DFT results

formula, space group, case, theory, remark, result, measured
CaF₄Ge, P4/nmm, -, PBE+D3(BJ), -, volume per atom 13.8 A^3/atom, -
BiOSbZn, P4/nmm, at 3 gigapascals, r²SCAN, -, DOS within ~0.2 eV of EF 0.258 states/eV per atom, -
C₂GeSi₂Sn, Cm, [010] axis strained uniaxially by +1.5%, PET-OMAD-S (machine-learned potential), -, volume per atom 15.1 A^3/atom, -
MoSe₄W, -, "two-dimensional crystal, under an in-plane biaxial strain of +0.5%", PBE+SOC, -, conduction band minimum below the vacuum level 3.71 eV, -
Mo₄SSe₇, Pm, [100] axis strained uniaxially by -2.4%, PET-MAD-S 1.6+D3(BJ) (machine-learned potential), -, volume per atom 20.0 A^3/atom, -
Ge₂Si₂TaW, C2, -, RPBE, doubtful: it includes the strain energy of another functional's geometry, heat of formation -0.07 eV per atom, -
HfPtSi, Pnma, -, PBEsol, -, volume per atom 15.8 A^3/atom, volume = 15.91 Å³/atom (diffraction)
BiSb, Fm-3m, -, LDA, -, polycrystalline shear modulus in the Voigt-Reuss-Hill approximation 28.34 GPa; Young's modulus (Voigt–Reuss–Hill average) 73.71 GPa; energy relative to the R3m phase 27.70 meV atom⁻¹, -